Calculated properties

Within DFT-PBE, BeHfO3 in R-3c is found to have a calculated density of 7.32 g cm⁻³, a ΔE vs. competing phases of 113 meV/atom and an E_coh of 6.96 eV/atom.
In2Po2Se in Cc was studied in r²SCAN+rVV10, where its heat of formation equals -0.4 eV/atom.
Ca2MnCrO6 in P21/c was studied in DFT-r2SCAN, where its net magnetization equals 0.1 μB per atom.
Within DFT-r2SCAN, CuOsO4 in P2/c is found to have a calculated band-gap energy of 0.0 eV.
Within DFT-HSE06, NiFeO(PO4) in C2/c is found to have a heat of formation of -2.0 eV/atom.
Within DFT-r2SCAN, NaPtAs in Pnma is found to have a calculated band-gap energy of 0.0 eV.
Within DFT-HSE06, MgS in P63mc is found to have a calculated minimum direct energy gap of 4.53 eV.
Experiment gives TlNi2S2 (I4/mmm) a band gap of 0 eV (a metal, no gap). Within DFT-r2SCAN, TlNi2S2 in I4/mmm is found to have a calculated band-gap energy of 0.0 eV.
K5PdSb2 in R-3m was studied in DFT-r2SCAN (remark: the magnetic order is undecided), where its largest atomic magnetic moment equals 0.26 Bohr magnetons, its spontaneous magnetization equals 0.00 T, its abs(P(EF)) equals 0.0 % and its ferromagnetic stabilization energy relative to the lowest competing magnetic order equals -1 meV per magnetic atom.
In2Nb3Tc3Te6 in P-6 was studied in r²SCAN+rVV10, where its net magnetization equals 0.0 μB per atom.
Within DFT-PBE, MgAs2O4 in P21 is found to have a calculated minimum direct energy gap of 3.99 eV.
Be3O2F2 in Cmc21 was studied in DFT-r2SCAN, where its net magnetization equals 0.0 μB per atom.
SrCuAl2 in Cmcm was studied in DFT-r2SCAN, where its heat of formation equals -0.3 eV/atom.
K2SO4 in Fd-3m was studied in DFT-r2SCAN, where its calculated band-gap energy equals 4.3 eV.
Within r²SCAN+rVV10, Be3As2 in Ia-3 is found to have a net magnetization of 0.0 μB per atom.
CaGaSn in P3m1 was studied in r²SCAN+rVV10, where its bulk modulus equals 48 GPa.
Within DFT-PBE, YPt2Al2 in P4/nmm is found to have a calculated density of 9.57 g cm⁻³, a ΔE vs. competing phases of -7 meV/atom, an E_coh of 5.54 eV/atom and an electronic DOS g(EF) of 0.65 per eV per atom.
When La2O2Te (I4/mmm) is measured, the volume is 22.13 Å³/atom (diffraction). Within DFT-PBE, La2O2Te in I4/mmm is found to have a V/N of 23 Å³ per atom.
Within DFT-r2SCAN, GdCu2Ge2 in I4/mmm is found to have a V/N of 17 Å³ per atom.
U3N2Se2 in R-3m was studied in DFT-PBE, where its V/N equals 19 Å³ per atom.
BaRh3O6 in Cmcm was studied in r²SCAN+rVV10, where its heat of formation equals -1.4 eV/atom.
Within DFT-r2SCAN, CsTaO3 in C2/m is found to have a bulk modulus of 69 GPa.
Cs2Cr2Cl5F in Cc was studied in r²SCAN+U, where its maximum altermagnetic spin splitting equals 0.21 eV, its mean altermagnetic band splitting equals 0.048 eV and its energy of the lowest non-altermagnetic order relative to the lowest altermagnetic order equals 9.7 meV per magnetic atom.
NiPt5Be in P4/mmm was studied in DFT-r2SCAN, where its V/N equals 14 Å³ per atom.
Within DFT-r2SCAN, HgMo2F6 in Fm-3m is found to have a V/N of 16 Å³ per atom.
austenite Mn2NiGa was studied in DFT-r2SCAN, where its calculated density equals 7.64 g cm⁻³, its ΔE vs. competing phases equals 27 meV/atom, its E_coh equals 3.74 eV/atom and its electronic DOS g(EF) equals 0.49 per eV per atom.
Within DFT-PBE, NiP2O6 in C2 is found to have a calculated minimum direct energy gap of 0.54 eV.
Within DFT-PBE, Y2Mo3O12 in R32 is found to have a net magnetization of 0.0 μB per atom.
Ta3Os3BeSi2 in P-62m was studied in DFT-r2SCAN, where its V/N equals 14 Å³ per atom.
ReB in Pmma was studied in DFT-PBE, where its V/N equals 11 Å³ per atom.
FeCo2ZnC in C2/m was studied in DFT-r2SCAN, where its V/N equals 11 Å³ per atom.
Within r²SCAN+rVV10, AgSO4 in I-4 is found to have a heat of formation of -1.0 eV/atom.